Calculated properties

Li2ZrF6 (space group P-31m) by QSGW → theoretical band gap 13.1 eV
intermetallic V4AuGa (space group Cmmm) by LDA → density of states within about 0.2 eV of the Fermi energy 1.230 states/eV per atom
Sc4Nb4SnGe3 (space group I4mm) by r²SCAN → atomic volume 20 A^3/atom
hafnium nickel germanide (HfNi2Ge) (space group P63/mmc) by r²SCAN → density of states within about 0.2 eV of the Fermi energy 0.654 states/eV per atom
KO3Cl phase II (space group R3m) by WC → theoretical min. direct gap 4.509 eV; vs measured: KO3Cl (P21/m): band gap = 8.0 eV (reflection and photoemission yield spectra)
gamma-tungsten trioxide, at p = 5 GPa by PET-OMAD-S (machine-learned potential) → atomic volume 12 A^3/atom; vs measured: WO3 (P21/c) at ambient pressure: volume = 13.24 Å³/atom (diffraction)
La2YAlO6 (space group R-3) by GGA-PBEsol → isotropically averaged refractive index n(λ → ∞) 2.183, linear birefringence (e-ray index minus o-ray index) -0.108
Sr2Mg3O5 (space group Immm) by AK13 → ε∞ (isotropic average) 3.198, isotropically averaged refractive index n(λ → ∞) 1.788
HfSeH2 (space group R3m) by GGA-PBEsol → lowest optical-branch frequency at the BZ center (negative for an imaginary mode) 170.3 1/cm
hafnium niobium titanium nitride (HfNb2Ti3N6) (space group P312), using the HfNb2Mo3N6 cell parameters by LDA → density of states within about 0.4 eV of the Fermi energy 0.505 states/eV per atom
intermetallic WZn2Ag (space group P4/mmm) by vdW-DF3-opt1 → E_form 0.1 eV per atom
Ga7NP3Sb3 (space group R3m) by r²SCAN → atomic volume 22 A^3/atom
hafnium zirconium oxide (Hf5ZrO6) (space group P-6) by r²SCAN → atomic volume 13 A^3/atom
LiNbO3-type ZnTiO3 (space group R3c) by HSE06+BSE → lowest direct exciton binding energy 0.496 eV, 589 nm refractive index with excitonic contributions included 2.461
PbZnS2 (space group Pmn21) by TPSSh → theoretical band gap 2.2 eV
calcium vanadium palladium oxide (CaV2PdO8) (space group P-3) by GGA-PBEsol → K0 39 GPa
Y2C3N6 (space group C2/m), ε_biax = +2.4% in the (001) plane by HSE → atomic volume 13 A^3/atom
Ti2PdAg (space group Fm-3m), on the lattice of Sc2PdAg by vdW-DF2 → density of states within about 0.2 eV of the Fermi energy 1.417 states/eV per atom, mean Fermi speed 2.318 10⁵ m/s, spin polarization ratio near the Fermi energy 29.20 %, maximum site-projected spin moment 0.837 μB
Pb2MgN6C6O6 (space group R-3) by r²SCAN → lowest optical-branch frequency at the BZ center (negative for an imaginary mode) 59.21 1/cm
strontium calcium oxide (SrCaO2) (space group Pnma) by r²SCAN → E_form -3.0 eV per atom
TaWSe3S (space group Pm), ε_biax = +0.75% in the (001) plane by r²SCAN+D3(BJ) → theoretical band gap 0.0 eV
Hf2ZrTiSi2 (space group Fmm2) by GGA-PBEsol (remark: without LO-TO splitting) → highest-frequency Γ mode without LO–TO splitting 376 1/cm
magnesium boron nitride (space group P63/m), at p = 6 GPa by GGA-PBEsol (remark: without LO-TO splitting) → highest-frequency Γ mode without LO–TO splitting 1043 1/cm
B2 AuMg, ε_biax = +0.75% in the (001) plane by WC → lowest optical-branch frequency at the BZ center (negative for an imaginary mode) 212.6 1/cm